Calculated properties

Crystal  Symmetry  Case  Functional  Remark  Result  expt.
Ni7Pt2Fe2Mn  Pmmm, orthorhombic  -  PET-OMat-S (machine-learned potential)  -  formation energy per atom -0.16 eV atom⁻¹  -
CuNd2O4  I4/mmm, tetragonal  +4.5% uniaxial strain parallel to [100]  DFT (PBEsol)  -  magnetic moment per atom 0.80 Bohr magnetons per atom  -
Al2NaKTe4  I422, tetragonal  -  DFT (PBEsol)  -  static dielectric constant κ 15.6  -
Ni3Pd2CoFe2  Pmm2, orthorhombic  -  PET-OMat-S (machine-learned potential)  -  volume per atom 12.3 Å^3/atom  -
Ge2Y2Te5  P-3m1, trigonal  -  rVV10  -  formation energy per atom -0.77 eV atom⁻¹  -
Ta2Si3C4Ge  P3m1, trigonal  -  rev-vdW-DF2  -  volume per atom 12.9 Å^3/atom  -
Fe2MnSi  Fm-3m, cubic  +2% strain along [111], no Poisson relaxation  DFT-LDA  -  magnetic moment per atom 0.75 Bohr magnetons per atom  unstrained Fe2MnSi (Fm-3m): saturation moment per atom = 0.575 μB (saturation magnetization)
HfCrNO  R3m  -  DFT (PBE)  -  volume per atom 10.5 Å^3/atom  -
BiMn  P63/mmc, hexagonal  (0001) plane strained biaxially by -1.2%  AM05  -  N(E) within ~0.2 eV of E_F 0.501 states/eV per atom; mean Fermi velocity ⟨v_F⟩ 5.334 10⁵ m/s; spin polarization near E_F -0.33 %; highest spin moment of any atom 3.381 Bohr magnetons; mean in-plane stress (negative in compression) -1.357 GPa  unstrained BiMn (P63/mmc): ordered moment = 3.5 μB (single crystal, for Mn, 300 K, single-crystal neutron diffraction)
CrBr3  -  atomically thin sheet, strained +1% along both in-plane axes  WC  -  conduction band minimum below the vacuum level 4.88 eV  -
ordered Sr0.5Ca0.5O  R-3m, rhombohedral  -  rigid-ion Morse (force field)  -  second-order elastic constant C44 70.92 GPa  -
Ru5CoLu2B4  Cmmm, orthorhombic  -  PET-OMAD-S (machine-learned potential)  -  volume per atom 12.3 Å^3/atom  -
Li2S  P42/mnm  -  r2SCAN+D3(BJ)  doubtful  volume per atom 17.5 Å^3/atom  Li2S (Fm-3m): volume = 15.62 Å³/atom (diffraction)
CdSb  Fm-3m, cubic  -  DFT-LDA  -  N(E) within ~0.2 eV of E_F 0.500 states/eV per atom; mean Fermi velocity ⟨v_F⟩ 11.24 10⁵ m/s  -
Mo2SeS3  P3m1  +1.6% biaxial strain in the (0001) plane  HSE06@PBE  -  calculated minimum direct energy gap 1.539 eV  -
CdAgSb  F-43m, cubic  -  DFT-LDA  -  volume per atom 22.7 Å^3/atom  -